Computed values

Crystal & Space group & Case & lab value & Method & Remark & Result \\
\hline
Mg2HgZnO4 & P4mm & - & - & MACE-MPA-0 (machine-learned potential) & - & lowest q = 0 optical phonon frequency ν$_{opt}$ (minus sign if imaginary) 48.28 cm-1 \\
rutile-type IrO$_{2}$ & - & uniaxially strained by -1% along [110] & unstrained IrO2 (P42/mnm): volume 10.68 Å³/atom (diffraction) & DFT (r2SCAN) & - & atomic volume 11 Å3/atom \\
In2PSb & P3m1 & +1% biaxial strain in the (0001) plane & - & PBE+D3 & - & computed band gap 0.0 eV \\
CrBC & P-6m2, No. 187 & - & - & PET-OMat-S (machine-learned potential) & - & lowest q = 0 optical phonon frequency ν$_{opt}$ (minus sign if imaginary) -189.8 cm-1 \\
LaH$_{2}$ & P4$_{2}$/mnm, No. 136 & - & LaH2 (Fm-3m): formation enthalpy -208 kJ/mol (roughly) & PBE+D4 & - & enthalpy of formation -0.5 eV/atom \\
Bi$_{5}$AsSe$_{3}$Te$_{3}$ & P3m1, No. 156 & - & - & hybrid DFT (HSE06) & doubtful: the k-points may have missed a band edge, or a crossing of bands & computed E$_{g}$^dir 0.411 eV \\
CdI2-type HfSe$_{2}$ & - & +2.4% shear deformation between [11-20] and [0001] & - & MACE-MPA-0+D3(BJ) (machine-learned potential) & - & lowest q = 0 optical phonon frequency ν$_{opt}$ (minus sign if imaginary) 120.9 cm-1 \\
Sb$_{2}$GaAs$_{3}$ & I-4m2, No. 119 & fixed In$_{2}$GaAs$_{3}$ cell & - & DFT (PBEsol) & - & mean nearest-neighbor separation 2.531 Å; average Sb-site bond length (4 nearest neighbors) 2.680 Å \\